Simulation summary

According to derived from r2SCAN and from the RPA on formation and cohesion (on r2SCAN's orbitals), delta1-molybdenum mononitride has a RPA–DFT formation energy discrepancy of 0.11 eV per atom.
According to r2SCAN, the (110) surface of orthorhombic MgSiN2 [Pna21] (remark: may be polar) has a surface energy γ of 2.43 J/m^2.
According to r2SCAN+U+rVV10, Fe4Ge3F24 [No. 148] has a volume of 11.9 A^3/atom.
At the r2SCAN level, Zr2TiN2 [C2/m] shows a bulk modulus of 203 GPa.
At the r2SCAN level, SrZnGa2S5 [Pca21] shows a formation enthalpy of -1.24 eV per atom.
At the r2SCAN level, Sc16RuGa6Al9 [Fm-3m] shows a density ρ of 4.10 g/cm3, a decomposition energy ΔEd (compound minus competing phases) of 59 meV atom⁻¹, a crystal binding energy relative to isolated atoms of 4.30 eV per atom and an electronic density of states at the Fermi level N(EF) of 0.43 per eV per atom.
According to r2SCAN, Mn2InC [No. 166] has a maximum atomic magnetic moment μ_max of 2.43 μ_B, a net magnetization of 0.00 T, a modulus of the electron spin polarization P(EF) of 0.00 % and a magnetic energy difference ΔE = E_other − EFM (lowest-energy other order) of -36.1 meV per magnetic atom.
At the r2SCAN+rVV10 level, ZnTi2GeS6 [No. 6] shows a density ρ of 3.60 g/cm3, a decomposition energy ΔEd (compound minus competing phases) of 57 meV atom⁻¹, a crystal binding energy relative to isolated atoms of 4.51 eV per atom and an electronic density of states at the Fermi level N(EF) of 0.23 per eV per atom.
At the r2SCAN level, a (011) slab of BSe2 (boron diselenide) [No. 62] shows a surface energy γ of 0.03 J/m^2.
At the r2SCAN+rVV10 level, NH4CrCl3 [No. 9] shows a calculated band gap of 0.22 eV.
At the r2SCAN+rVV10 level, RhAu3Sb2 [R-3m] shows a density ρ of 12.76 g/cm3, a decomposition energy ΔEd (compound minus competing phases) of 171 meV atom⁻¹, a crystal binding energy relative to isolated atoms of 3.89 eV per atom and an electronic density of states at the Fermi level N(EF) of 0.41 per eV per atom.
At the r2SCAN level, FeIrSi [No. 62] shows a volume of 13.7 A^3/atom.
According to r2SCAN, HfNbS [No. 129] has a volume of 18.2 A^3/atom.
At the r2SCAN+rVV10 level, CoGaSn2Sb3 [No. 2] shows a volume of 26.9 A^3/atom.
According to PBEsol+DMFT at 600 K with a fixed double counting, Co3H [No. 194] (double counting: fixed, kelvin: 600) has a percentage of magnetic-ion-derived states at the poorer edge of the DMFT gap Eg, reported as 0 if Eg is zero or set by a wide band of 0.00 %.
According to r2SCAN, FePdAs [No. 11] has a shear modulus G of 32 GPa and a tensile modulus of 89 GPa.
At the r2SCAN level, CuAsF6 (copper(I) hexafluoroarsenate) [No. 148] shows a bulk modulus of 18 GPa.
According to r2SCAN, Ti4RuGe [No. 164] has a formation enthalpy of -0.54 eV per atom.
According to PBE0, cristobalite-type BPO4 [I-4] has a volume of 10.7 A^3/atom. When BPO4 (I-4) is measured, the volume is 10.38 Å³/atom (diffraction).
According to PBEsol, ilmenite-type NaNbO3 [R-3] has a density ρ of 4.25 g/cm3 and a decomposition energy ΔEd (compound minus competing phases) of -46 meV atom⁻¹. Measurements on NaNbO3 (lueshite, Pbcm) find a density of 4.575 g/cm³ (X-ray density).
At the r2SCAN level, MnCrTa2N2 [No. 99] shows a formation enthalpy of -0.79 eV per atom.
According to r2SCAN, HfTaIr6 [No. 225] has a formation enthalpy of -0.83 eV per atom.
According to G₀W₀@HSE06 with spin-orbit coupling, BiAs [C2/m] (start: HSE06) has an energy margin of the topological classification (G0W0) of 0.67 eV, a signed inversion gap at the G0W0 level (negative when bands are inverted) of -0.80 eV and a lasting inversion energy E_inv at the G_0W_0 level of -0.67 eV.
According to r2SCAN, Zn3InN3 [No. 137] has a density ρ of 6.53 g/cm3, a decomposition energy ΔEd (compound minus competing phases) of 7 meV atom⁻¹, a crystal binding energy relative to isolated atoms of 3.07 eV per atom and an electronic density of states at the Fermi level N(EF) of 0.00 per eV per atom.
At the r2SCAN level, Mn2SiC [R-3m] shows a shear modulus G of 109 GPa and a tensile modulus of 274 GPa.
According to r2SCAN+U, MnMoO4 (manganese molybdate) [No. 4] has a density ρ of 5.47 g/cm3. In the lab, MnMoO4 (C2/m) shows a density of 4.05 g/cm³.
At the PET-OMat, harmonic, on a structure that the potential relaxed and DFT didn't level, BaNi2HfO6 [No. 12] shows a lowest Γ-point optical phonon frequency from a machine-learned potential (negative if imaginary) of 72 1/cm, a highest zone-centre mode wavenumber from an ML force field neglecting LO/TO splitting of 756 1/cm, a lowest phonon frequency at cell-doubling wavevectors from a machine-learning potential (negative if imaginary) of 35 1/cm, a largest imaginary phonon frequency from a machine-learning potential (given as negative, 0 if none) of 0 1/cm, a highest phonon wavenumber calculated with a machine-learning force field of 805 1/cm and an average phonon frequency from a machine-learning interatomic potential of 296 1/cm.
According to PBEsol+DMFT at 600 K with a fixed double counting, paramagnetic, CoPd2Te2 [No. 72] (double counting: fixed, bands: pbesol, kelvin: 600) has a paramagnetic DMFT band gap of 0.0 eV, a DFT+DMFT mass enhancement factor of 1.24, an electronic specific heat coefficient γ per formula unit from dynamical mean-field theory of 5.2 mJ/(mol K²), a largest screened local moment along one axis from paramagnetic DMFT of 0.17 μ_B and a maximum root-mean-square z component of the instantaneous local moment in DMFT of 1.40 μ_B.
According to r2SCAN+U, AuCrTiMoO6 [No. 47] has a maximum atomic magnetic moment μ_max of 2.95 μ_B, a net magnetization of 0.00 T and a magnetic energy difference ΔE = E_other − EFM (lowest-energy other order) of -5 meV per magnetic atom.
At the r2SCAN+rVV10 level, YTiF7 [No. 59] shows a density ρ of 4.11 g/cm3, a decomposition energy ΔEd (compound minus competing phases) of 84 meV atom⁻¹ and a crystal binding energy relative to isolated atoms of 5.71 eV per atom.
At the r2SCAN+rVV10 level, ScAl4Bi4 [No. 14] shows a formation enthalpy of -0.17 eV per atom.
At the r2SCAN level, In2WN2 [P63/mmc] shows a net magnetization of 0.00 μB per atom.